DFT results

MACE-MPA-0 (machine-learned potential) run on ScTaNO [P-6m2] finished: elastic tensor component C44 = 129.4 GPa
DFT-r2SCAN run on NaBiO₂ [R-3m] finished: cell length a = 3.512 Å, unit-cell parameter c = 16.88 Å, density ρ = 7.291 g/cc, mean distance to the closest neighbouring atom = 2.442 Å
DFT-PBEsol run on ZrTaC₂ [P-3m1] finished: formation energy = -0.81 eV per atom
GFN1-xTB (tight binding) run on rock-salt InN [Fm-3m] finished: volume per atom = 14.3 Å^3/atom; vs expt.: InN (P63mc): volume = 15.39 Å³/atom (diffraction)
PET-OMat-S (machine-learned potential) run on 10H-zinc sulfide [P6₃mc] finished: volume per atom = 20.2 Å^3/atom; vs expt.: volume = 19.76 Å³/atom (10-layer polytype, diffraction)
PW91 run on silicon carbide (SiC) [P6₃/mmc] (remark: doubtful: it includes the strain energy of another functional's geometry) finished: energy relative to the P63mc phase = 814.3 meV atom⁻¹
DFT-PBEsol run on Ir₂PtRuSi₄ [Pm] finished: formation energy = -0.74 eV per atom
DFT-PBE run on TaNb₃Sb₄ [Pmm2] finished: formation energy = -0.11 eV per atom
DFT-PBE run on TiMoAlC [P-3m1], +1% biaxial strain in the (0001) plane finished: mean density of states in a window of roughly ±0.2 eV centred on EF = 0.301 states/eV per atom
DFT-PBEsol run on HfSi₇C₈ [Pm] (remark: doubtful) finished: hole effective mass (harmonic mean over directions) = 1.028 m_e
PBE+D3(BJ) run on HfSSe [P3m1], +1% biaxial strain in the (0001) plane finished: volume per atom = 23.2 Å^3/atom
DFT-PBEsol run on niobium nitride (NbN) [Fm-3m] finished: density ρ = 8.465 g/cc, cell length a = 4.378 Å, mean distance between the niobium site and the 6 closest atoms = 2.189 Å; vs expt.: density = 8.4 g/cm³ (fcc, 298 K), a = 4.388 Å (δ, NaCl type, N-deficient, NbN0.88-NbN0.98)
HSE06@PBE run on InGaN₂ [R-3m], at 16 GPa finished: calculated E_gap = 2.04 eV; vs expt.: In0.5Ga0.5N (alloy, wurtzite, P63mc): band gap = 1.75 eV (film, 295 K, optical absorption)
DFT-PBE run on Ga₄AsBi₃ [Amm2] finished: density ρ = 6.571 g/cc, mean distance to the closest neighbouring atom = 2.650 Å, cell length a = 4.435 Å, lattice constant b = 8.881 Å, unit-cell parameter c = 12.58 Å, mean distance between the bismuth site and the 4 closest atoms = 2.767 Å
DFT-PBE run on MoSSe, atomically thin sheet, +0.5% uniaxial strain in its plane, at right angles to a shortest lattice vector (remark: doubtful) finished: ionization energy = 5.95 eV
PET-OMat-S (machine-learned potential) run on InGaPAs [P-4m2], -1.2% biaxial strain in the (110) plane finished: energy relative to the unstrained structure = 2.149 meV atom⁻¹, mean in-plane stress σ∥ (positive = tensile) = -1.144 GPa